DFT results

crystal & symmetry & case & theory & remark & result & measured \\
\hline
V2Ni & Fm-3m, no. 225 & under 12 GPa pressure & PBE & - & electronic density of states near the Fermi level (within about 0.2 eV) 1.754 states/eV per atom; average vF 2.523 10⁵ m/s & - \\
CoNi2 & Fm-3m, no. 225 & - & optB86b-vdW & doubtful: the average over energy may be far from the value at the Fermi level itself, and can even change the other way & electronic density of states near the Fermi level (within about 0.2 eV) 1.835 states/eV per atom & - \\
PtF2 (platinum difluoride) & P4_2/mnm, no. 136 & - & PBEsol & doubtful: the cells may be in different spin or electronic states, so their differences needn't come from the stated change & electronic density of states near the Fermi level (within about 0.2 eV) 0.699 states/eV per atom & - \\
Ge4Si3C & Cm, no. 8 & - & r2SCAN & - & electronic density of states near the Fermi level (within about 0.2 eV) 0.090 states/eV per atom & - \\
RuCoSi4 & R-3m & - & PBE & - & electronic density of states near the Fermi level (within about 0.2 eV) 0.345 states/eV per atom & - \\
fluorite-type AuGa2 & - & - & PBEsol & - & electronic density of states near the Fermi level (within about 0.2 eV) 0.304 states/eV per atom; average vF 11.29 10⁵ m/s; melting temperature 689.0 K & melting point 765 K \\
Ti4CoNiCu2 & P4mm, no. 99 & +1.2% (110) biaxial strain & r2SCAN & - & electronic density of states near the Fermi level (within about 0.2 eV) 0.739 states/eV per atom; spin polarization near EF -14.46 %; largest on-site spin moment 1.536 μ_B & - \\
Cu & I4/mmm & - & r2SCAN & - & electronic density of states near the Fermi level (within about 0.2 eV) 0.292 states/eV per atom; energy per atom referenced to the P63/mmc structure 35.75 meV/atom & - \\
1T-niobium diselenide & P-3m1, no. 164 & - & r²SCAN+rVV10 & - & electronic density of states near the Fermi level (within about 0.2 eV) 0.595 states/eV per atom; average vF 4.573 10⁵ m/s & - \\
rhombohedral antimony & R-3m, no. 166 & under 4 GPa pressure & LDA & doubtful & electronic density of states near the Fermi level (within about 0.2 eV) 0.106 states/eV per atom & - \\
PtNiSi2 & Pmn2_1, no. 31 & -3.6% (010) biaxial strain & LAK & - & electronic density of states near the Fermi level (within about 0.2 eV) 0.268 states/eV per atom & - \\
bcc palladium & - & - & r2SCAN & - & electronic density of states near the Fermi level (within about 0.2 eV) 1.247 states/eV per atom; average vF 4.835 10⁵ m/s & - \\
BaSrRuSnO6 & I-4, no. 82 & - & PBEsol & - & electronic density of states near the Fermi level (within about 0.2 eV) 0.438 states/eV per atom; spin polarization near EF -98.11 %; largest on-site spin moment 1.372 μ_B & - \\
Sr2HfRuO6 & I4/m, no. 87 & - & revPBE & - & electronic density of states near the Fermi level (within about 0.2 eV) 0.281 states/eV per atom; spin polarization near EF -99.02 %; largest on-site spin moment 1.345 μ_B & - \\
AlPd6Au & P4/mmm, no. 123 & same cell size and shape as MgPd6Au & rVV10 & - & electronic density of states near the Fermi level (within about 0.2 eV) 0.943 states/eV per atom & - \\
InNbS2Se2 & Pm & - & revTPSS & - & electronic density of states near the Fermi level (within about 0.2 eV) 0.256 states/eV per atom & - \\